alpha-cesium antimony chloride (P-3m1, No. 164), on the lattice of Cs3As2Cl9 / DD-r2SCANH / computed smallest direct gap 3.823 eV; vs experiment: unstrained Cs3Sb2Cl9 (orthorhombic beta phase, Pnma): optical gap 2.98 eV (UV-vis diffuse reflectance)
MgHgTe2 (P3m1), at 2 GPa / HSE06 / computed smallest direct gap 1.139 eV
Sr2AlNbO6 (strontium aluminum niobate) (Fm-3m, No. 225), -0.5% biaxial strain in the (110) plane / HSE06 / computed smallest direct gap 4.503 eV
MgO (magnesium oxide) (P3m1, No. 156) / QSGW / computed smallest direct gap 7.656 eV; vs experiment: MgO (Fm-3m): band gap 7.8 eV
Cs3RbN6Br2 (P4, No. 75) / HSE06 / computed smallest direct gap 5.242 eV
ZrGeO4 (zirconium germanate) (I41/amd, No. 141), +0.5% biaxial strain in the (001) plane / LDA / computed smallest direct gap 4.320 eV
Rb2CuAuC4 (Pmmm, No. 47), at 1.5 GPa / r2SCAN+D4 / computed smallest direct gap 1.906 eV
HgZn4S4Te (R3m, No. 160) / HSE06 / computed smallest direct gap 0.852 eV
Sr3PbS4 (Pmmm, No. 47), on the lattice of Sr3PbSe4 / r²SCAN / computed smallest direct gap 2.684 eV
In2AlGaP3As (Cm, No. 8), -0.5% biaxial strain in the (010) plane / r²SCAN / computed smallest direct gap 1.484 eV
Zn2TeSe (Cm), +0.8% biaxial strain in the (001) plane / PBEsol / computed smallest direct gap 1.029 eV; vs experiment: unstrained ZnSe0.5Te0.5 (alloy, F-43m): band gap 2.12 eV
In2Al3GaAs4P2 (Cm, No. 8) / DD-RSH-CAM / computed smallest direct gap 1.477 eV
Ba2TlTaO6 (Fm-3m, No. 225), +1.6% uniaxial strain along [001], other dimensions held / HSE06 / computed smallest direct gap 4.099 eV / energy relative to the unstrained cell 2.609 meV/atom / uniaxial stress, positive in tension 3.405 GPa
Cd3SeTe2 (Pmm2) / vdW-DF3-opt2 / computed smallest direct gap 0.267 eV
rhombohedral zinc indium sulfide (R3m, No. 160), +0.5% biaxial strain in the (0001) plane / DD-RSH-CAM / computed smallest direct gap 1.512 eV; vs experiment: unstrained ZnIn2S4 (R3m): band gap 2.99 eV (single crystal, 91 K, optical absorption)
ordered Cd0.75Zn0.25S (P-43m, No. 215) / r2SCANh / computed smallest direct gap 2.338 eV
ordered PbSe0.5Te0.5 (P4/nmm, No. 129), +2.4% biaxial strain in the (001) plane / HISS / computed smallest direct gap 1.029 eV / mean in-plane stress, positive in tension 2.679 GPa; vs experiment: unstrained PbSe0.5Te0.5 (alloy, Fm-3m): band gap 0.3 eV (300 K, optical gap)
Pb4Cd2S3Se3 (C2/m), +2.25% uniaxial strain along [010] / M06-HF / computed smallest direct gap 5.775 eV
InAl3As3Sb (P3m1, No. 156) / B3LYP / computed smallest direct gap 1.461 eV
NaAlTe2 (R-3m, No. 166) / CAM-B3LYP / computed smallest direct gap 3.949 eV
Cu3PS4 (Pmn21), +1.6% biaxial strain in the (001) plane, other dimensions held / B3PW91 / computed smallest direct gap 2.564 eV
K2Na2SiO4 (C2/m) / PBEsol / computed smallest direct gap 0.623 eV
TiZrSnS6 (Cm, No. 8) / rVV10 / computed smallest direct gap 0.682 eV
SrCaBi4O8 (Cm, No. 8) / HSE06+D3(BJ) / computed smallest direct gap 3.882 eV